First-principles data

GGA-PBE run on CdZn3O4 (cadmium zinc oxide) in #38 finished: atomic volume = 14.1 Å³/atom
GGA-PBE run on LaNi2B2C in I4/mmm finished: atomic volume = 11.8 Å³/atom
vdW-DF-cx run on fcc calcium in #225 finished: atomic volume = 39.9 Å³/atom; vs measured: volume 43.63 Å³/atom (299 K, diffraction)
GGA-PBE run on BaSrZrMnO6 in Pmmm (remark: not the ground state) finished: atomic volume = 13.2 Å³/atom